Computed values

Li<sub>2</sub>O<sub>6</sub>SiW (#148), R-3 order with 100% unlike pairs by TASK => orientationally averaged effective hole mass (harmonic average) 2.683 m_0
InTi<sub>5</sub> (#65) by AM05 => density of states within about 0.2 eV of the Fermi energy 1.382 states/eV per atom
Hf5AlRh4 (P4/mmm), at 6 GPa by PBEsol+DMFT => largest long-lived d-shell local moment in the paramagnetic state 0.068 Bohr magnetons, largest unscreened (instantaneous) d-shell local moment 1.237 Bohr magnetons, quasi-particle mass in units of the bare band mass 1.049
Sn2PTeSe3 (C2) by DFT-r2SCAN => ρ 5.277 g/cm3, mean nearest-neighbor separation 2.640 angstrom, lattice constant a 13.66 angstrom, lattice parameter b 8.333 angstrom, unit-cell edge length c 9.632 angstrom, conventional unit-cell parameter β 133.4 °
V4Pt5Pd (P4/mmm) by DFT-PBEsol (remark: without LO-TO splitting) => highest optical phonon frequency at Γ 316 1/cm
C5FeO5 (C2/c) by DFT-r2SCAN (remark: doubtful) => orientationally averaged effective hole mass (harmonic average) 6.101 m_0
Zn2GaAl (C2/m) by PET-MAD-S 1.6 (machine-learned potential) (remark: without LO-TO splitting) => highest optical phonon frequency at Γ 265 1/cm
CoCuTa<sub>2</sub> (#139) by DFT-r2SCAN => cell volume per atom 14.4 A^3/atom
Ni<sub>3</sub>Rh<sub>3</sub>Ti<sub>2</sub> (#166) by rMS-RPBEl => density of states within about 0.2 eV of the Fermi energy 0.782 states/eV per atom
CaGeSe2O8 (R-3m) by DFT-PBEsol => electron effective mass m* 0.47 m_0
Al<sub>4</sub>As<sub>5</sub>B (#119) by PET-OMAD-S (machine-learned potential) => elastic stiffness constant C<sub>44</sub> 52.15 GPa, ν<sub>H</sub> 0.265, calculated Vickers hardness (empirical relation) 6.390 GPa, longitudinal acoustic velocity (polycrystalline average) 5.808 km s⁻¹, polycrystalline shear wave velocity 3.287 km s⁻¹, elastic Debye temperature θ<sub>D</sub> 395.0 K
Al<sub>6</sub>IrNiTi<sub>4</sub> (#44) by DFT-PBEsol => density of states within about 0.4 eV of the Fermi energy 0.692 states/eV per atom
NbS<sub>2</sub>Se<sub>2</sub>Sn (#12), +4.5% shear strain between [010] and [001] by r2SCAN-L => density of states within about 0.2 eV of the Fermi energy 0.445 states/eV per atom
BiInPd<sub>4</sub>Sb<sub>2</sub> (#9) by DFT-HSE06 (remark: doubtful: it includes the strain energy of another functional's geometry) => energy relative to the Imm2 ordering -14.38 meV per atom
B<sub>4</sub>V<sub>3</sub> (#71), at 6 GPa by r2SCAN-L => cell volume per atom 8.3 A^3/atom; vs expt.: B4V3 (Immm) at ambient pressure: volume = 8.52 Å³/atom (diffraction)
BiHfPd (#189) by DFT-HSE06 => density of states within about 0.2 eV of the Fermi energy 0.643 states/eV per atom